Simulation summary

DFT-LDA predicts that a 2D form of AlBN2 has an electron affinity χ of 2.18 eV.
DFT (r2SCAN) predicts that a (100)-oriented surface of Au4NI [I-4m2] (film 10.8 angstroms in thickness) has an avg. NN distance rNN of 2.193 Å, a slab thickness between the outermost nuclei of 10.07 Å and a shortest interatomic distance d_min of 2.017 Å.
DFT (PBEsol) gives a (010)-oriented surface of CsHClF [Ima2] (film 3.4 angstroms in thickness) an ionization potential of 6.55 eV.
DFT-LDA predicts that the point defect C(i)× in Si4GeC3 [P-43m] (32-atom cell, chemical potentials of the pure elements) (remark: doubtful: it includes the strain energy of another functional's geometry) has an E_form of 1.76 eV.
r2SCAN+D3(BJ) gives the point defect Sn(Al) in a sheet of aluminium monosulfide (1/18 substitution) a work function of 4.03 eV.
DFT-LDA predicts that the point defect Al(Ge) in Ge2Ti2Te5 [P-3m1] (25% Al substitution) (remark: doubtful) has an average DOS within approximately ±0.4 eV of the Fermi level of 0.707 states/eV per atom.
DFT (r2SCAN) predicts that the (11-20) surface of ZrNbCN [R3m] (4.8 Å film) has a work function of 3.42 eV.
DFT (PBEsol) gives Cs2SiF6 [Fm-3m] a lattice parameter along the a axis of 8.836 Å, a calculated density of 3.928 g/cm3, an avg. NN distance rNN of 2.040 Å and a mean nearest-neighbour (NN) distance of cesium for a coordination number of 12 of 3.162 Å. Experiment gives Cs2SiF6 (Fm-3m) a = 8.89 Å (K2PtCl6 type (J1_1)).
vdW-DF gives the point defect V(O)× (site 4 of 8) in LaScTa2O8 [Cm] (24-atom cell, chemical potentials of the pure elements) (remark: doubtful: it includes the strain energy of another functional's geometry) an E_form of 6.50 eV.
DFT-LDA predicts that the (11-20) surface of MgZnO2 [R-3m] (6.1 Å film) has an electron affinity χ of 4.38 eV.
DFT (PBEsol) gives MnNbC2 [P6_3/mmc] a ΔHf of -0.04 eV atom⁻¹.
DFT (PBEsol) predicts that the point defect V(N)× in HfMoCN [P3m1] (periodic cell with 36 atoms) has an average DOS within approximately ±0.4 eV of the Fermi level of 0.418 states/eV per atom.
LAK gives InGa2AlO6 [R3] a theoretical largest spacing between adjacent energy levels near the Fermi level of 3.672 eV and a theoretical gap between the highest occupied and lowest unoccupied levels of 3.672 eV.
DFT (PBE) predicts that a neutral W vacancy in a sheet of WTe2 (36-atom cell) has an average DOS within approximately ±0.4 eV of the Fermi level of 0.324 states/eV per atom.
MACE-MPA-0 (machine-learned potential) gives a (110)-oriented surface of Fe2CoNi [P4/mmm] (film 3.6 angstroms in thickness) a γ_surf of 2.13 J/m².
RPBE gives the (110) surface of B2 CaCd [Pm-3m] (13.3 Å film) (remark: doubtful) an average DOS within approximately ±0.2 eV of the Fermi level of 0.613 states/eV per atom.
PET-MAD-S 1.6+D3(BJ) (machine-learned potential) predicts that ordered Bi2Te1.5Se1.5 [R-3m] has a B0 of 33 GPa.
PBE+D3(BJ) predicts that 1T-TiSe2 [P-3m1] has an average DOS within approximately ±0.2 eV of the Fermi level of 0.311 states/eV per atom and a Fermi-surface average of vF of 4.184 10⁵ m/s.
DFT-LDA gives PtNi [C2/m] a theoretical band-gap energy of 0.00 eV. When Pt0.5Ni0.5 (alloy, disordered fcc, Fm-3m) is measured, the band gap is 0 eV (a metal, no gap).
DFT (PBEsol) predicts that Al substituting for Sn in rock-salt SnSe [Fm-3m] (1 in 16) has a ΔE_sub of 0.31 eV.
DFT (r2SCAN) predicts that the (11-20) surface of TiO2 [P6222] (9.5 Å film) has an ionization potential of 7.56 eV. When TiO2 (phase not stated) is measured, the ionisation energy is 7.3 eV.
PBE0 predicts that La3Sc2GaTe9 [P31m] has a theoretical band-gap energy of 1.93 eV.
DFT (PBE) predicts that the point defect Br(Te) (next to 1 Cd and 3 Mg) in ordered Cd0.5Mg0.5Te [P3m1] (1/18 substitution) has a ΔE_sub of 0.46 eV.
HSE06@PBE gives a (110)-oriented surface of cubic aluminium nitride [F-43m] (film 6.2 angstroms in thickness) a theoretical lowest direct band-gap energy E_dir of 3.997 eV. In the lab, AlN (F-43m) shows a smallest direct gap of 5.93 eV (film, spectroscopic ellipsometry).